PBE+D3(BJ) predicts that a substitutional Ge impurity at the Ga site (site 4 of 4) in Ga1 In1 Se2 [P3m1, #156] (with 8.33% germanium) has a lattice constant a of 3.908 Å, a lattice constant c of 32.71 Å, a mean distance from the doped site to its 4 nearest neighbours of 2.588 Å and a change in volume per atom of 0.335 %. GGA-PBE predicts that the (001) surface of MoAl12 [Im-3] (11.4 Å film) has a work function of 4.07 eV. GGA-PBE gives Ge2 Pd1 Pt1 [Pmn2_1, #31] an energy of formation of -0.48 eV per atom. PET-OMAD-S (machine-learned potential) gives TaNbN2 [Pc] an energy of formation of -1.30 eV per atom. GGA-PBEsol predicts that the (100) surface of WMoN2 [Imm2] (4.3 Å film) has a work function of 4.03 eV. PBE+D3(BJ) gives a sheet of HfNbS4 [P2/m] (2 layers) a cleavage energy of 0.53 J/m². GGA-PBEsol gives the (11-20) facet of Cd1 Se2 Zn1 [P3m1, #156] (8.3 Å thick layer) a mean distance to the nearest neighbour of 2.451 Å, a distance between the film's outermost nuclei of 6.897 Å and a shortest distance between two atoms of 2.372 Å. GGA-PBEsol predicts that a substitutional N impurity at the O site (next to 2 Cr and 1 Mn) in Cr1 Mn1 O4 [P2_1/m, #11] (with 6.25% nitrogen) has a lattice constant a of 4.645 Å, a lattice constant b of 2.854 Å, a lattice constant c of 9.117 Å, a mean distance from the doped site to its 3 nearest neighbours of 1.831 Å and a change in volume per atom of -0.167 %. In experiments on TiO2 (P42/mnm), the volume is 10.39 Å³/atom (300 K, diffraction). GGA-PBEsol gives TiO2-II [Pbcn, #60] a volume of 10.2 Å³ per atom. GGA-PBE predicts that a substitutional Si impurity at the Ge site (next to 3 Co and 6 Mo) in Co1 Ge1 Mo1 [P31m, #157] (substitution level 1/9) has a density of states within about 0.4 eV of the Fermi level of 1.004 states/eV per atom, a spin polarisation near the Fermi level of -15.43 %, a net spin moment of the cell of 12 μB and a largest spin moment on one atom of 0.843 μB. GGA-PBEsol gives a neutral Pt-on-Ge antisite in Ti2Pt2GeSi [P-4m2] (under -0.75% of biaxial strain in the (001) plane, 48-atom cell) a mean outward shift of the defect site's first shell of neighbours of 0.126 Å and a largest shift of a host atom of 0.127 Å. Measurements on undoped RuSi (P213) find a band gap of 0.31 eV (activated resistivity). PW91 predicts that a substitutional Ge impurity at the Si site in B20 RuSi (substitution level 1/16) has a calculated widest gap near the Fermi level of 0.230 eV and a calculated gap between filled and empty levels of 0.230 eV.